DFT results

cubic hafnium silicate (F-43m) by DFT-PBEsol (remark: without LO-TO splitting) -> highest optical phonon frequency at Γ 1071 cm^-1; vs expt.: HfSiO4 (I41/amd): highest zone-centre phonon = 1018 cm⁻¹ (Raman spectroscopy)
cubic titanium nitride (Fm-3m), constrained to the HfN lattice by DFT-PBE (remark: without LO-TO splitting) -> highest optical phonon frequency at Γ 292 cm^-1
2H-NbS2 (P63/mmc), at 4 GPa by GFN1-xTB (tight binding) (remark: without LO-TO splitting) -> highest optical phonon frequency at Γ 373 cm^-1; vs expt.: NbS2 (3-layer polytype, R3m) at ambient pressure: highest zone-centre phonon = 450 cm⁻¹ (Raman spectroscopy)
hcp aluminum by rVV10 (remark: without LO-TO splitting) -> highest optical phonon frequency at Γ 310 cm^-1
ZrPtSi (F-43m), on the lattice of TiPtSi by PET-OMat-S+D3(BJ) (machine-learned potential) (remark: without LO-TO splitting) -> highest optical phonon frequency at Γ 337 cm^-1
orthorhombic Na6Cl5Br (Cmmm) by SevenNet-l3i5 (machine-learned potential) (remark: without LO-TO splitting) -> highest optical phonon frequency at Γ 177 cm^-1
tetragonal hafnium titanate (P-4m2) by DFT-r2SCAN (remark: without LO-TO splitting) -> highest optical phonon frequency at Γ 702 cm^-1
zinc-blende boron nitride, uniaxial [110] strain of +2.4% by non-SCC DFTB (tight binding) (remark: without LO-TO splitting) -> highest optical phonon frequency at Γ 887 cm^-1; vs expt.: unstrained BN (zinc blende (cubic), F-43m): highest zone-centre phonon = 1056 cm⁻¹ (Raman scattering)
rock-salt TlBr (Fm-3m), +2.4% uniaxial strain along [001] by DFT-PBE (remark: without LO-TO splitting) -> highest optical phonon frequency at Γ 47 cm^-1; vs expt.: unstrained TlBr (Pm-3m): zone-centre TO phonon = 43 cm⁻¹ (table mostly at 300 K)
monoclinic Cd3Zn3S5Se (Cm) by Stillinger-Weber (force field) (remark: without LO-TO splitting) -> highest optical phonon frequency at Γ 438 cm^-1
PtSe2, sheet, +3% biaxial strain in its plane by DFT-PBEsol (remark: without LO-TO splitting) -> highest optical phonon frequency at Γ 226 cm^-1
rhombohedral Ni3Cu3Sn2 (R3m) by PET-OMat-S (machine-learned potential) (remark: without LO-TO splitting) -> highest optical phonon frequency at Γ 211 cm^-1
tetragonal FeAu2Ni (P4/mmm) by PET-OMat-S (machine-learned potential) (remark: not the ground state; without LO-TO splitting) -> highest optical phonon frequency at Γ 205 cm^-1
cubic Sc3YN (Pm-3m) by DFT-PBE (remark: without LO-TO splitting) -> highest optical phonon frequency at Γ 272 cm^-1
monoclinic AuAlS2 (C2/m) by MACE-MPA-0 (machine-learned potential) (remark: without LO-TO splitting) -> highest optical phonon frequency at Γ 374 cm^-1
cubic K2TaNbS6 (Fm-3m) by PET-MAD-S 1.6+D3(BJ) (machine-learned potential) (remark: without LO-TO splitting) -> highest optical phonon frequency at Γ 478 cm^-1